Simulation summary

At the PBEsol level, HfBaS3 in P3m1 shows a volume of 24.4 Å^3/atom.
According to PBE+U, VO in R-3m has a volume of 10.5 Å^3/atom. Experiment gives VO (Fm-3m) a volume of 8.74 Å³/atom (diffraction).
According to PBE, FeCoSi in Pnma has a volume of 11.0 Å^3/atom.
At the GFN1-xTB (tight binding) level, ordered Sn0.25Si0.75C in Pmm2 shows a volume of 11.7 Å^3/atom.
At the PET-MAD-S 1.6 (machine-learned potential) level, Pd3PtSi4 in Pm (+1.2% biaxial strain parallel to (010)) shows a volume of 14.9 Å^3/atom.
At the PET-OMAD-S (machine-learned potential) level, ordered PtGe0.125Si0.875 in Cm shows a volume of 15.0 Å^3/atom.
At the GFN1-xTB (tight binding) level, GaAl3As4 in Pm shows a volume of 22.2 Å^3/atom.
According to EAM (force field), Al5Co in R-3c has a volume of 14.6 Å^3/atom.
At the MACE-MPA-0 (machine-learned potential) level, Cd2STe in P3m1 (+3% biaxial strain in the (0001) plane) shows a volume of 32.6 Å^3/atom.
According to r²SCAN, wurtzite Si0.5Ge0.5 has a volume of 21.3 Å^3/atom.
At the PET-OMAD-S (machine-learned potential) level, ordered Ga1.5Al0.5O3 in Cm (-0.75% biaxial strain parallel to (010)) shows a volume of 10.2 Å^3/atom.
According to PBEsol, Al6Ni2TaTi3 in P2/m has a volume of 14.6 Å^3/atom.